Q: What does hybrid DFT (HSE06) give for SnPbTi2O6 (space group P4mm, #99)?
A: The calculated electronic band gap is 2.3 eV.

Q: What does DFT (PBEsol) give for C15 Au2Pb ((001) plane strained biaxially by +2%)?
A: The calculated electronic band gap is 0.0 eV.
In experiments on unstrained Au2Pb (Fd-3m), the band gap is 0 eV (a metal, no gap).

Task: estimate the DFT (r2SCAN) result for InSb (space group F-43m) (on the lattice of GaSb).
Answer: calculated electronic band gap 1.2 eV
Experiment gives unstrained InSb (sphalerite, F-43m) a band gap of 0.18 eV (at Γ).

Q: What does DFT (LDA) give for InAlO3 (space group R3m, #160)?
A: The calculated electronic band gap is 2.2 eV.

Task: estimate the DFT (PBE) result for BaTiO3 (space group C222_1, #20) (under uniaxial strain of +0.5% in the [001] direction).
Answer: calculated electronic band gap 2.2 eV
Experimentally, unstrained BaTiO3 (tetragonal perovskite) has a band gap of 3.2 eV (approximate value).

Task: estimate the HSE06@PBE result for Al3As2Sb (space group Imm2, #44) (uniaxial strain ∥ [010]: +2%, transverse dimensions constant).
Answer: calculated electronic band gap 1.6 eV

Task: estimate the PBE0@PBE result for ordered ZnS0.875Se0.125 (space group P3m1, #156) (under uniaxial strain of +1% in the [0001] direction).
Answer: calculated electronic band gap 3.6 eV

Task: estimate the DFT (r2SCAN) result for PtNiSi (space group F-43m, #216) ((110) plane strained biaxially by +3%).
Answer: calculated electronic band gap 0.0 eV
In experiments on unstrained PtNiSi (P-62m), the band gap is 0 eV (metallic, no gap).

Task: estimate the GW (G0W0@PBE) result for SnO2 (space group P4_2/nmc, #137).
Answer: calculated electronic band gap 1.9 eV
Measurements on SnO2 (tetragonal, P42/mnm) find a band gap of 3.6 eV.

Q: What does HSE03 give for ordered Ge0.25Si0.75 (space group R3m, #160) ((0001) plane strained biaxially by +2%)?
A: The calculated electronic band gap is 0.8 eV.

Task: estimate the WC result for HfZr2N3 (space group P-3m1) (+1.2% uniaxial strain along [11-20]).
Answer: calculated electronic band gap 0.0 eV

Q: What does hybrid DFT (HSE06) give for TaVO5 (space group P2/m) (at 20 GPa)?
A: The calculated electronic band gap is 1.7 eV.

Task: estimate the PBEsol+D3(BJ) result for InB2N2Sb (space group P3m1, #156) (under 6 GPa).
Answer: calculated electronic band gap 0.0 eV

Q: What does HSEsol give for an isolated sheet of ZrSnS4?
A: The calculated electronic band gap is 1.1 eV.

Q: What does DFT (PBEsol) give for Ti3MoN2 (space group Pc, #7)?
A: The calculated electronic band gap is 0.0 eV.

Task: estimate the DFT (LDA) result for ScAlGa6O12 (space group P1, #1).
Answer: calculated electronic band gap 2.3 eV

Task: estimate the HSE06@PBE result for CaHfTa2O8 (space group P2, #3) (under uniaxial strain of -1.6% in the [001] direction).
Answer: calculated electronic band gap 6.0 eV

Q: What does DFT (PBEsol) give for α-TeO2 (space group P4_12_12, #92) ((100) plane strained biaxially by -1.5%)?
A: The calculated electronic band gap is 2.8 eV.
Measurements on unstrained TeO2 (α, P41212) find an optical gap of 3.75 eV.

Q: What does RPBE give for Hf2N2S (space group P63/mmc) (-4.5% biaxial strain in the (0001) plane)?
A: The calculated electronic band gap is 1.1 eV.

Task: estimate the PBEsol+D3(BJ) result for antifluorite Rb2Se ((110) plane strained biaxially by +0.8%).
Answer: calculated electronic band gap 1.7 eV

Task: estimate the HSE06@PBE result for ordered Ge1.5Sn1.5N4 (space group P-6, #174).
Answer: calculated electronic band gap 2.0 eV

Q: What does DFT (PBEsol) give for Na4SeSO8 (space group F222, #22) (under uniaxial strain of -1.2% in the [100] direction)?
A: The calculated electronic band gap is 3.8 eV.

Q: What does DFT (LDA) give for rock-salt SrTe (under uniaxial strain of -2.4% in the [001] direction)?
A: The calculated electronic band gap is 1.3 eV.
Measurements on unstrained SrTe (Fm-3m) find a smallest direct gap of 3.6 eV (optical spectroscopy).

Q: What does DFT (PBE) give for SnGe3Si2N8 (space group Pm) (-1.5% uniaxial strain along [100])?
A: The calculated electronic band gap is 2.0 eV.